According to MACE-MPA-0 (machine-learned potential), monoclinic ordered Cs2.5Rb0.5AuBr2 (C2) has an average volume per atom of 48 A^3/atom.
According to N12, rhombohedral Zn5Co (R32) has an average volume per atom of 13 A^3/atom.
At the PBEsol level, orthorhombic Al2NP (Pmn21) shows an average volume per atom of 15 A^3/atom.
According to r2SCAN, cubic InPd (Pm-3m) (+2% biaxial strain in the (111) plane) has an average volume per atom of 18 A^3/atom.
At the PBEsol level, tetragonal Au2IrHf (P4/mmm) shows an average volume per atom of 17 A^3/atom.
Experimentally, ZrAg (P4/nmm) has a volume of 19.85 Å³/atom (diffraction). At the EAM (force field) level, trigonal ZrAg (P-3m1) shows an average volume per atom of 21 A^3/atom.
As measured, unstrained Bi2O2Se (I4/mmm) has a volume of 18.49 Å³/atom (diffraction). According to B1WC, tetragonal Bi2O2Se (I4/mmm) (+3% biaxial strain in the (110) plane) has an average volume per atom of 19 A^3/atom.
At the PBEsol level, orthorhombic ordered EuMgSi0.5Ge0.5 (Pmc21) shows an average volume per atom of 23 A^3/atom.
At the HSE03 level, hexagonal PdCa5 (P-62m) shows an average volume per atom of 35 A^3/atom.
At the r²SCAN+rVV10 level, monoclinic GeClBr (C2/m) (at 4 GPa) shows an average volume per atom of 24 A^3/atom.
At the PBEsol level, CaCoMnGe2 (I-4m2) (+0.5% biaxial strain in the (001) plane) shows an average volume per atom of 16 A^3/atom.
In the lab, unstrained CaCO3 (R-3c) shows a volume of 12.27 Å³/atom (diffraction). According to r2SCAN, calcite (CaCO3) (+1.5% biaxial strain in the (10-10) plane) has an average volume per atom of 13 A^3/atom.